Simulation summary

According to HSE06+D3(BJ), S (P21/c) has a calculated smallest direct gap of 3.387 eV.

At the mBJ level, monoclinic Ga2Ti2O7 (C2/m) shows a calculated smallest direct gap of 4.314 eV.

At the HSE06@PBE level, CsSnF3 (R3c) shows a calculated smallest direct gap of 4.775 eV.

At the HISS level, rhombohedral Ga7P2As4Sb (R3m) shows a calculated smallest direct gap of 0.856 eV.

At the rev-vdW-DF2 level, 3R-MoS2 (+1.5% shear, axes [1-100] and [0001]) shows a calculated smallest direct gap of 1.728 eV.

At the HSE06 level, trigonal InAl5P2As4 (P3m1) (under biaxial strain of -1.5% in the (0001) plane, other dimensions fixed) shows a calculated smallest direct gap of 2.121 eV, a median energy of the optical transitions of 5.504 eV, an energy relative to the unstrained cell of 6.784 meV/atom and a mean in-plane stress, positive in tension of -3.153 GPa.

At the rVV10 level, α-tetrathiafulvalene (C6H4S4) (P2_1/c) ((001) plane strained biaxially by +1.5%) shows a calculated smallest direct gap of 1.311 eV.

According to PBEsol+D3(BJ), C7H12Cl6N6O6 (C2) has a calculated smallest direct gap of 4.054 eV.

At the AM05 level, Ba8Sn3GeP8 (P1) (-2.4% biaxial strain in the (001) plane) shows a calculated smallest direct gap of 0.481 eV.

As measured, Sr2PbO4 (orthorhombic Pbam) has a band gap of 1.75 eV (powder, 300 K, UV-Vis diffuse reflectance). According to B3PW91, tetragonal Sr2PbO4 (I4/mmm) has a calculated smallest direct gap of 3.379 eV.

At the DD-RSH-CAM level, RbAuF6 (R-3) (-0.5% biaxial strain in the (0001) plane) shows a calculated smallest direct gap of 8.549 eV.

At the LDA level, triclinic Sn2TiGe3Se12 (P1) shows a calculated smallest direct gap of 0.883 eV.